Computed values

| Crystal | Symmetry | Case | experiment | Theory | Remark | Result |
|---|---|---|---|---|---|---|
| LuNi2B2C | #139 | - | - | r2SCAN+rVV10 | doubtful: it includes the strain energy of another functional's geometry | E_form -0.58 eV per atom |
| WTeSe | - | sheet | - | DFT (LDA) | - | CBM depth below vacuum 3.87 eV |
| NbAg | #51 | - | - | DFT-PBEsol | - | D(E) averaged from about 0.2 eV below to about 0.2 eV above EF 0.595 states/eV per atom; mean Fermi speed 4.760 10⁵ m/s |
| orthorhombic GeS | - | - | bulk modulus 40.7 GPa (alpha-SnS type) | DFT (LDA) | - | bulk elastic modulus 46 GPa |
| brizziite (NaSbO3) | - | - | band gap 3.6 eV (ilmenite) | mBJ | - | computed direct gap Eg,dir 4.730 eV |
| TiNbAl2 | #47 | at 3 GPa | - | DFT-PBE | - | D(E) averaged from about 0.2 eV below to about 0.2 eV above EF 0.669 states/eV per atom |
| CdZnSeS | #25 | -3% biaxial strain in the (001) plane, other dimensions held | Cd0.5Zn0.5S0.5Se0.5 (wurtzite, P63mc): band gap 2.45 eV (film, 300 K, optical transmission) | DFT-PBE | - | computed energy gap 1.00 eV |
| LiCoAl2 | Fm-3m | - | - | DFT-r2SCAN | - | frequency of the lowest Γ-point optical mode (negative values denote imaginary frequencies) 231.6 1/cm |
| BaSrHf2O6 | #123 | -1.6% biaxial strain in the (110) plane | - | RPBE | - | strain energy 7.264 meV/atom; ⟨σ∥⟩ (tension positive) -5.474 GPa |
| Ba2Hf2Se3Te3 | #187 | at 4 GPa | - | LDA+SOC | - | D(E) averaged from about 0.2 eV below to about 0.2 eV above EF 0.270 states/eV per atom |
| PbGe2S3 | #164 | - | - | DFT-PBE | - | single-crystal elastic constant C44 55.26 GPa; νH 0.219; longitudinal wave velocity of the polycrystalline aggregate 4.500 km s⁻¹; transverse wave speed cT in a polycrystalline solid 2.699 km s⁻¹; θD from the mean sound velocity 315.9 K |
| rhombohedral LaAlO3 | #167 | -2% biaxial strain in the (0001) plane | unstrained LaAlO3 (perovskite, R-3c): band gap 5.6 eV | r2SCAN0 | - | computed direct gap Eg,dir 6.463 eV |